Computed values

compound  space group  case  theory  mean atomic volume [Å³ per atom]  experiment
NbCu  P4/mmm, no. 123  -  PBE  15  -
Mg2ScTa  Pmm2  +2% biaxial strain in the (001) plane  PBEsol  21  -
TiSi2O6  C2  -  PET-MAD-S 1.6 (machine-learned potential)  14  -
InGaSe2  P-6m2  -  optB88-vdW  28  -
CuAu-ordered GaP0.5As0.5  -  -  RPBE  23  -
wurtzite ZnSe  -  -  Stillinger-Weber (force field)  23  volume = 22.39 Å³/atom (diffraction)
AlB5N6  R32, no. 155  -  PBE+D3(BJ)  10  -
In2Al3P2As3  R3m  at 2 GPa  PBEsol  23  -
ordered Na0.5Li0.5Te  P63/mmc, no. 194  (0001)-plane biaxial strain: +1.5%  MACE-MPA-0 (machine-learned potential)  29  -
Li2Lu  Fd-3m, no. 227  -  SevenNet-l3i5 (machine-learned potential)  22  -
CoPt3Ge4  Pm, no. 6  -  PBE  16  -
SnSi3C2Ge2  Cm  -0.5% biaxial strain in the (001) plane  r2SCAN  16  -
LiBaP  P-6m2, no. 187  -  MS2  25  -
rhombohedral BaTiO3  R3m, no. 160  (0001)-plane biaxial strain: -1.2%  PET-OMat-S+D3(BJ) (machine-learned potential)  13  unstrained BaTiO3 (R3m): volume = 12.83 Å³/atom (diffraction)
SnSiO4  Cmmm  -  PET-OMat-S (machine-learned potential)  10  -
InAlN2  P3m1  -  PBEsol  13  -
hcp Pd  -  -  SevenNet-0 (machine-learned potential)  15  Pd (Fm-3m): volume = 14.71 Å³/atom (diffraction)
HfTiO4  P-4m2  -  PBEsol  10  -
LaYAl2O6  R32, no. 155  -  LDA  10  -
delafossite CuTaN2  R-3m  -2% uniaxial strain along [1-100]  r2SCAN  12  unstrained CuTaN2 (R-3m): volume = 12.38 Å³/atom (293 K, diffraction)
Cd6S3Se2Te  P3m1  +1.5% biaxial strain in the (0001) plane  PBE  29  -
ordered SnGe0.5Si1.5N4  Pm, no. 6  (001)-plane biaxial strain: -3%  SevenNet-l3i5 (machine-learned potential)  13  -
ordered Hg0.5Zn0.5S  P63mc, no. 186  under uniaxial strain of +2.4% in the [11-20] direction  PBEsol  22  -
GaAl5As6  Cm, no. 8  under uniaxial strain of -1% in the [100] direction  PBE  24  -